Simulation summary

ZnMg5S2Te4 (space group P3m1), biaxially strained by +2.4% in the (0001) plane by PBEsol → strain-induced change in total energy 7.633 meV/atom, average in-plane normal stress (+ tensile, − compressive) 1.735 GPa
Li6PO5I (space group F-43m) by SOGGA → formation energy per atom -2.1 eV per atom
ordered Rb0.5Li0.5Br (space group Immm), +0.75% [100] uniaxial strain by MACE-MPA-0 (machine-learned potential) → strain-induced change in total energy 0.131 meV/atom, uniaxial stress (+ tensile, − compressive) 0.165 GPa
ordered Ti2Ni2InSb0.5As0.5 (space group I-4) by HSE06 → formation energy per atom -0.6 eV per atom
ordered Rb0.4Li0.6I (space group C2/m) by r²SCAN → formation energy per atom -1.6 eV per atom
CaO (space group P6_3/mmc), +1.5% (0001) biaxial strain, out-of-plane dimension fixed by HISS → theoretical bandgap 5.5 eV; vs measured: unstrained CaO (Fm-3m): band gap = 7.0 eV
NaIn2I3 (space group Immm), -3% biaxial strain in the (010) plane by HSE06 → theoretical minimum direct band gap 2.349 eV
IrMoGe (space group F-43m) by PBEsol+SOC → theoretical bandgap 0.0 eV
NiMgO2 (space group Pmmm), -1.5% [001] uniaxial strain by TASK → total magnetic moment per atom 0.0 μB per atom
In5AgS4Se4 (space group P-42m) by PBEsol → V/N 26 Å3/atom
SnTaSe2 (space group P-6m2) by HSE06 (remark: without LO-TO splitting) → top zone-centre optical mode 289 cm^-1
SO2 (space group P1), under an applied pressure of 2 GPa by HSE06+D3 → theoretical bandgap 4.1 eV
Nb2HfC (space group Cmmm) by HSE06 (remark: doubtful: it includes the strain energy of another functional's geometry) → formation energy per atom -0.5 eV per atom
ZrPdAl (space group P63/mmc) by r2SCAN+rVV10 → formation energy per atom -0.7 eV per atom
PbAuLa (space group P6_3mc) by r²SCAN (remark: without LO-TO splitting) → top zone-centre optical mode 137 cm^-1
AgCuMn2O4 (space group P-6m2) by SCAN+rVV10 (remark: not the ground state) → total magnetic moment per atom 1.0 μB per atom